First-principles data

WC run on cobalt monosulfide (CoS) (space group F-43m, cubic) finished: mean atomic volume = 15 Å³/atom [expt.: CoS (P63/mmc): volume = 12.66 Å³/atom (diffraction)]
DFT (r2SCAN) run on Nb6CN5 (space group R32, rhombohedral) finished: mean atomic volume = 11 Å³/atom
DFT-PBEsol run on YTl2BiSeS3 (space group Pm, monoclinic) finished: mean atomic volume = 26 Å³/atom
DFT (r2SCAN) run on Li2CdThTe4 (space group P2/m) finished: mean atomic volume = 29 Å³/atom
DFT (r2SCAN) run on In3P2As (space group Cm, monoclinic) finished: mean atomic volume = 27 Å³/atom
DFT-PBEsol run on Cu6ZnGe (space group P-6m2, hexagonal) finished: mean atomic volume = 12 Å³/atom
PET-OMat-S (machine-learned potential) run on SrLaPd2Sb2 (space group P-3m1, trigonal) finished: mean atomic volume = 27 Å³/atom
r2SCAN+D3(BJ)-ATM run on ZrAuCl6 (space group P-1, triclinic), under biaxial strain of -2% in the (010) plane finished: mean atomic volume = 25 Å³/atom
DFT-PBEsol run on rocksalt magnesium telluride, under biaxial strain of +4.5% in the (111) plane finished: mean atomic volume = 27 Å³/atom [expt.: unstrained MgTe (P63mc): volume = 33.00 Å³/atom (diffraction)]
HISS run on AuIn4 (space group Ccce, orthorhombic) finished: mean atomic volume = 25 Å³/atom
SevenNet-0 (machine-learned potential) run on BaLaAu2Sn2 (space group P-3m1, trigonal), +0.5% uniaxial deformation along [0001] finished: mean atomic volume = 29 Å³/atom
BLYP run on CaMg2Sb2 (space group P-3m1, trigonal), +0.5% uniaxial deformation along [11-20] finished: mean atomic volume = 30 Å³/atom [expt.: unstrained CaMg2Sb2 (P-3m1): volume = 28.51 Å³/atom (diffraction)]
DFT (r2SCAN) run on HfZrTa2Ge2 (space group I4mm) finished: mean atomic volume = 18 Å³/atom
DFT-PBEsol run on Hf3ScP4 (space group P3m1) finished: mean atomic volume = 18 Å³/atom
hybrid DFT (HSE06) run on TiWPtAl3 (space group Amm2, orthorhombic), -3% uniaxial deformation along [010] finished: mean atomic volume = 15 Å³/atom
hybrid DFT (HSE06) run on LaNiCuGa (space group R3m, rhombohedral), +1.5% uniaxial deformation along [1-100] finished: mean atomic volume = 19 Å³/atom
rev-vdW-DF2 run on ordered ZnSnSe0.5Te1.5 (space group R3m, rhombohedral) finished: mean atomic volume = 27 Å³/atom
DFT (r2SCAN) run on Ni6Ga4AlIn (space group I4/mmm) finished: mean atomic volume = 12 Å³/atom
DFT (r2SCAN) run on GaCuO2 (space group C2/m) finished: mean atomic volume = 11 Å³/atom [expt.: GaCuO2 (R-3m): volume = 11.32 Å³/atom (diffraction)]
mBEEF run on ordered CsMgP0.5As0.5 (space group P4mm, tetragonal) finished: mean atomic volume = 31 Å³/atom
hybrid DFT (HSE06) run on ordered W0.5Mo2.5Nb (space group I4/mmm, tetragonal) finished: mean atomic volume = 16 Å³/atom
hybrid DFT (HSE06) run on K2NaInF6 (space group I4/m) finished: mean atomic volume = 16 Å³/atom
DFT (r2SCAN) run on L12 FePt3 (space group Pm-3m, cubic), under biaxial strain of +1.6% in the (001) plane (remark: not the ground state) finished: mean atomic volume = 15 Å³/atom [expt.: unstrained FePt3 (Pm-3m): volume = 14.42 Å³/atom (diffraction)]
DFT (r2SCAN) run on SrPd2In (space group R-3m, rhombohedral) finished: mean atomic volume = 24 Å³/atom